Simulation summary

Fe2SiO4 (space group Pnma)
functional: HSE
formation energy: -2.17 eV/atom
measured: formation enthalpy -1480 kJ/mol, or -2.191 eV/atom (orthorhombic)

Ag2CdGeTe2Se2 (space group C2), (100) surface
functional: HSE06, as a correction to r²SCAN+rVV10
ionisation energy by HSE06: 5.17 eV
electron affinity by HSE06 at the most stable face: 4.30 eV

Li2Tl2GeTe4 (space group Fmm2)
functional: r²SCAN+rVV10
magnetic moment: 0.00 μB/atom

rhodochrosite (MnCO3) (space group R-3c), (10-14) surface
functional: r²SCAN+U+rVV10
ionization potential: 6.12 eV

SiTe8Se7O32 (space group P1)
functional: r²SCANh
calculated band gap: 4.25 eV

NdPa2O6 (space group Immm)
functional: HSE
formation energy: -3.79 eV/atom

BaCaSn (space group Pnma)
functional: HSE
calculated least direct gap: 0.67 eV
calculated band gap with spin-orbit coupling: 0.56 eV

MnPd4 (space group I4/m)
functional: r²SCAN
mean energy of a set of vacancies: 1.39 eV

MgC2S2O6F6 (space group R-3)
functional: HSE
calculated least direct gap: 9.03 eV

Fe6Ga (space group R-3m), (10-10) surface
functional: r²SCAN
work function: 4.09 eV

Ti4SnO10 (space group P-1)
functional: G0W0@r²SCAN
calculated excess of the least direct gap over the band gap by G0W0, before the exciton: 0.00 eV

LaTaON2 (space group P1)
functional: HSE
calculated least direct gap: 2.27 eV
calculated band gap with spin-orbit coupling: 2.24 eV
measured: LaTaON2 (alloy, Imma): band gap 2.0 eV (optical measurement); LaTaON2 (perovskite): optical gap 2.0 eV (powder, 298 K, diffuse reflectance onset)

Ti4GeN3 (space group P63/mmc)
functional: r²SCAN+rVV10
density: 5.76 g/cm³
energy above competing phases: 9 meV/atom
cohesive energy: 6.45 eV/atom
states at Fermi level: 0.44 per eV per atom

BaTm2O4 (space group Cmcm), Ca_Tm defect
functional: r²SCAN, against HSE06's band edges
remark: 4f levels left out
defect's deepest level, from the nearer band edge: 1.08 eV
dopant acceptor level above the valence-band top: 1.08 eV

GdAu (space group Cmcm), (0 1 0) facet
functional: r²SCAN
remark: on (010), next to Gd
energy of H2O's fragments side by side in r2SCAN: -2.54 eV

TcPd2 (space group Immm)
functional: r²SCAN
density: 11.80 g/cm³
energy above competing phases: 149 meV/atom
cohesive energy: 4.74 eV/atom
states at Fermi level: 0.94 per eV per atom